PBEsol run on Na5H4F in R-3m, -0.5% isotropic strain within the (0001) plane finished: volume = 13.3 Å³ per atom
PBEsol run on LaRu12 in I4/mmm finished: volume = 15.0 Å³ per atom
r2SCAN run on CoNi2CuSn4 in P3m1 finished: volume = 17.3 Å³ per atom
r2SCAN+D3(BJ) run on C10H10Cl2HgN6O2 in P-1, at 3 GPa finished: volume = 9.6 Å³ per atom; vs experimental value: C10H10Cl2HgN6O2 (P-1) at ambient pressure: volume 11.54 Å³/atom (298 K, diffraction)
rev-vdW-DF2 run on stannous oxide in Cmce finished: volume = 18.0 Å³ per atom; vs experimental value: SnO (P4/nmm): volume 17.48 Å³/atom (diffraction)
r2SCAN run on SnSi5 in C222 finished: volume = 22.2 Å³ per atom
MACE-MPA-0 (machine-learned potential) run on PbGe2Si3N8 in Pm finished: volume = 12.4 Å³ per atom
PBEsol run on V2WO8 in Cmm2, -0.5% isotropic strain within the (001) plane finished: volume = 12.7 Å³ per atom